DFT results

Q: What does DFT-PBE give for the lanthanum cobalt silicide LaCo3Si in P4/nmm, tetragonal?
A: The formation energy is -0.29 eV per atom.

Task: estimate the PBE+D3(BJ) result for CuSbF2Br2 in P4mm, tetragonal.
Answer: formation energy -1.21 eV per atom

Q: What does DFT-PBE give for BaCr2Sb2S in P4/mmm, tetragonal (remark: doubtful: it includes the strain energy of another functional's geometry)?
A: The formation energy is -0.58 eV per atom.

Task: estimate the vdW-DF result for the magnesium cadmium zinc oxide MgCd2ZnO4 in Pm, monoclinic (remark: doubtful: it includes the strain energy of another functional's geometry).
Answer: formation energy -1.71 eV per atom

Q: What does MS2 give for BaHg2CTe in P3m1 (remark: doubtful: it includes the strain energy of another functional's geometry)?
A: The formation energy is 0.19 eV per atom.

Q: What does PBE+D3(BJ) give for the hafnium platinum telluride HfPt3Te8 in C2/m, monoclinic?
A: The formation energy is -0.39 eV per atom.

Q: What does DFT-PBEsol give for osbornite (titanium nitride) (remark: doubtful)?
A: The formation energy is -1.91 eV per atom.
Experiment gives it a formation enthalpy of -338.1 kJ/mol, or -1.752 eV/atom (298 K).

Q: What does PET-OMat-S (machine-learned potential) give for PbSi4Ge5 in Cm, monoclinic?
A: The formation energy is 0.11 eV per atom.

Task: estimate the vdW-DF-C09 result for the hafnium zirconium oxide HfZr3O8 in Pmmm, orthorhombic (remark: doubtful: it includes the strain energy of another functional's geometry).
Answer: formation energy -3.70 eV per atom

Q: What does MACE-MPA-0 (machine-learned potential) give for the Fe-Pt-Ni compound Fe2Pt3Ni3 in P4mm, tetragonal?
A: The formation energy is -0.15 eV per atom.

Q: What does r2SCAN+rVV10 give for ScGe2SbTe5 in P3m1, trigonal (remark: doubtful: it includes the strain energy of another functional's geometry)?
A: The formation energy is -0.44 eV per atom.

Task: estimate the DFT (LDA) result for the cadmium zinc selenide Cd5ZnSe6 in R3, rhombohedral (remark: doubtful: it includes the strain energy of another functional's geometry).
Answer: formation energy -0.52 eV per atom

Q: What does DFT-PBE give for the cobalt nickel boride CoNiB in Ima2, orthorhombic (remark: doubtful: it includes the strain energy of another functional's geometry)?
A: The formation energy is -0.21 eV per atom.

Q: What does DFT (LDA) give for HfN (hafnium nitride) in P63/mmc, hexagonal?
A: The formation energy is -1.81 eV per atom.
Experimentally, HfN (B1, Fm-3m) has a formation enthalpy of -88.2 kcal/mol, or -1.91 eV/atom (298 K).

Task: estimate the WC result for K2Ag2SeTe in P4mm, tetragonal (remark: doubtful: it includes the strain energy of another functional's geometry).
Answer: formation energy -0.61 eV per atom

Task: estimate the r2SCAN+SOC result for the hafnium ruthenium niobium nitride HfRu3Nb2N6 in P3m1, trigonal (remark: doubtful: it includes the strain energy of another functional's geometry).
Answer: formation energy -0.40 eV per atom

Task: estimate the DFT (LDA) result for the palladium indium silicide PdIn2Si2 in P-3m1, trigonal.
Answer: formation energy 0.01 eV per atom

Task: estimate the DFT (r2SCAN) result for In4Ga2SbAs5 in C2 (remark: doubtful: it includes the strain energy of another functional's geometry).
Answer: formation energy -0.36 eV per atom

Task: estimate the DFT-PBE result for the Os-Ag-Zn-Ga compound Os2AgZn4Ga in R-3m, rhombohedral.
Answer: formation energy 0.28 eV per atom

Task: estimate the WC result for the tantalum chromium nitride Ta2CrN3 in Immm, orthorhombic (remark: doubtful: it includes the strain energy of another functional's geometry).
Answer: formation energy -0.90 eV per atom

Q: What does SCAN give for the Fe-Rh-Co compound Fe5Rh4Co in P4/m, tetragonal (remark: doubtful: it includes the strain energy of another functional's geometry)?
A: The formation energy is -0.24 eV per atom.

Task: estimate the RPBE result for the lithium tantalum vanadium oxide Li2TaVO6 in R3, rhombohedral (remark: doubtful: it includes the strain energy of another functional's geometry).
Answer: formation energy -2.30 eV per atom

Task: estimate the DFT-PBE result for Te3MoO12 in P4/mmm, tetragonal.
Answer: formation energy -0.52 eV per atom

Q: What does PET-OMat-S (machine-learned potential) give for Heusler MnPd2Ge in Fm-3m, cubic?
A: The formation energy is -0.34 eV per atom.